Calculated properties

Formula	Space group	Case	Theory	Remark	Result	experiment
CGeSi₁₄	P4̄2m, tetragonal	-	PET-OMAD-S (machine-learned potential)	-	modulus of rigidity (Hill average) 55.98 GPa; E_VRH 140.7 GPa; elastic constant C11 152.2 GPa; elastic constant C12 70.14 GPa; elastic constant C13 67.50 GPa; elastic constant C33 152.3 GPa	-
TiN	P63/mmc	on the lattice of ZrN	MACE-MPA-0 (machine-learned potential)	-	modulus of rigidity (Hill average) 36.11 GPa; E_VRH 92.03 GPa; elastic constant C11 145.0 GPa; elastic constant C12 84.86 GPa; elastic constant C13 -39.35 GPa; elastic constant C33 310.7 GPa	unstrained TiN (Fm-3m): shear modulus = 210 GPa (polycrystal, 298 K), Young's modulus = 440 GPa
Cd₂SeTe	R3m, rhombohedral	-	r²SCAN	-	modulus of rigidity (Hill average) 14.67 GPa; E_VRH 39.72 GPa; energy per atom referenced to the P3m1 structure -1.41 meV atom⁻¹; isotropic Poisson ratio (VRH) 0.354; longitudinal wave velocity of the polycrystalline aggregate 3.406 km/s	-
Ru4CuAl5	P-6m2	-	MACE-MPA-0 (machine-learned potential)	-	modulus of rigidity (Hill average) 73.84 GPa; E_VRH 191.4 GPa; elastic constant C11 237.7 GPa; elastic constant C12 84.07 GPa; elastic constant C13 129.8 GPa; elastic constant C33 255.2 GPa	-
cubic InN	-	-	GGA-PBE	-	modulus of rigidity (Hill average) 50.87 GPa; E_VRH 133.9 GPa; elastic constant C11 158.7 GPa; elastic constant C12 102.3 GPa; elastic constant C44 75.54 GPa	-
magnesioferrite (MgFe₂O₄)	-	-	MACE-MPA-0 (machine-learned potential)	not the ground state	modulus of rigidity (Hill average) 69.73 GPa; E_VRH 182.3 GPa; elastic constant C11 219.7 GPa; elastic constant C12 126.8 GPa; elastic constant C44 91.57 GPa	MgFe2O4 (alloy, Fd-3m): shear modulus = 80.1 GPa (ultrasonics at 300 MPa)
δ-WN	P6̄m2, hexagonal	-	PET-OMAD-S (machine-learned potential)	-	modulus of rigidity (Hill average) 119.2 GPa; E_VRH 322.1 GPa; elastic constant C11 556.5 GPa; elastic constant C12 212.5 GPa; elastic constant C13 287.2 GPa; elastic constant C33 573.3 GPa	WN (phase not stated): Young's modulus = 390 GPa (single crystal)
cubic Cu₂Se	-	-	PET-OMat-S (machine-learned potential)	-	modulus of rigidity (Hill average) 6.14 GPa; E_VRH 17.97 GPa; elastic constant C11 86.86 GPa; elastic constant C12 80.11 GPa; elastic constant C44 9.15 GPa; isotropic Poisson ratio (VRH) 0.464	-
SnGeSi₂O₈	Cmm2, orthorhombic	-	SevenNet-l3i5+D3(BJ) (machine-learned potential)	-	modulus of rigidity (Hill average) 139.2 GPa; E_VRH 347.9 GPa; isotropic Poisson ratio (VRH) 0.250; longitudinal wave velocity of the polycrystalline aggregate 8.651 km/s; polycrystalline shear wave velocity 4.996 km/s; Debye temperature derived from elastic moduli 784.7 K	-
MgSnN₂	P4̄m2, tetragonal	-	PET-OMat-S (machine-learned potential)	-	modulus of rigidity (Hill average) 63.67 GPa; E_VRH 162.5 GPa; elastic constant C11 243.3 GPa; elastic constant C12 34.15 GPa; elastic constant C13 91.54 GPa; elastic constant C33 169.8 GPa	-
TiNiSi₂	P4/mmm, tetragonal	-	PET-OMat-S (machine-learned potential)	-	modulus of rigidity (Hill average) 51.48 GPa; E_VRH 138.0 GPa; elastic constant C11 188.1 GPa; elastic constant C12 138.7 GPa; elastic constant C13 107.7 GPa; elastic constant C33 214.1 GPa	-
SnSi5	P3m1	-	PET-OMAD-S (machine-learned potential)	-	modulus of rigidity (Hill average) 37.88 GPa; E_VRH 97.37 GPa; elastic constant C11 132.0 GPa; elastic constant C12 49.65 GPa; elastic constant C13 42.95 GPa; elastic constant C33 145.1 GPa	-